Compound & Space group & System & experiment & Method & Remark & Volume per atom [Å³ per atom] \\
\hline
orthorhombic GaAl$_2$P$_2$N & Imm2, no. 44 & - & - & PET-OMat-S (machine-learned potential) & - & 17.1 \\
CoNiGeSi & Pmn21 & - & - & SevenNet-l3i5 (machine-learned potential) & - & 12.6 \\
Sc2PCl3 & P4/mmm & +3% uniaxial strain along [110] & - & PW91 & - & 23.3 \\
hexagonal TaW$_2$N$_3$ & P$\bar{6}$m2, no. 187 & +1% uniaxial strain along [0001] & - & DFT-PBEsol & - & 10.3 \\
K2ClBr & R-3m & -0.5% biaxial strain in the (0001) plane & - & DFT-r2SCAN & - & 33.3 \\
cubic hafnium(IV) oxide & Fm$\bar{3}$m, no. 225 & - & volume 11.15 Å³/atom (diffraction) & DFT-r2SCAN & - & 10.6 \\
Ta4WC5 & R-3m & -1.5% biaxial strain in the (0001) plane & - & DFT-PBE & - & 10.9 \\
cubic elemental antimony & Fm$\bar{3}$m, no. 225 & - & volume 24.49 Å³/atom (diffraction) & DFT-PBE & - & 27.3 \\
trigonal Sr$_3$O$_2$Se & P$\bar{3}$m1, no. 164 & - & - & DFT-r2SCAN & - & 21.2 \\
Sb2O3 & P-3m1 & at 3 GPa & Sb2O3 (Fd-3m) at ambient pressure: volume 17.34 Å³/atom (diffraction) & DFT-r2SCAN & - & 13.7 \\
Cs2AgYCl6 & Fm-3m & +1.5% uniaxial strain along [001] & - & DFT-PBEsol & - & 29.7 \\
trigonal lanthanum yttriate & P3m1, no. 156 & - & - & DFT-PBEsol & - & 14.6 \\
cubic dicesium tin hexaiodide & Fm$\bar{3}$m, no. 225 & +1% biaxial strain in the (110) plane & unstrained Cs2SnI6 (Fm-3m): volume 43.67 Å³/atom (293 K, diffraction) & MACE-MPA-0 (machine-learned potential) & - & 48.8 \\
orthorhombic Ba$_2$SnTiO$_6$ & Amm2, no. 38 & - & - & rigid-ion Morse (force field) & doubtful & 13.4 \\
rutile GeO2 & P42/mnm & +0.5% biaxial strain in the (001) plane & unstrained GeO2 (P42/mnm): volume 9.23 Å³/atom (diffraction) & DFT-PBE & - & 9.8 \\
monoclinic Ta$_3$Ti$_2$C$_5$ & C2/m, no. 12 & -0.75% uniaxial strain along [010] & - & MACE-MPA-0 (machine-learned potential) & - & 10.7 \\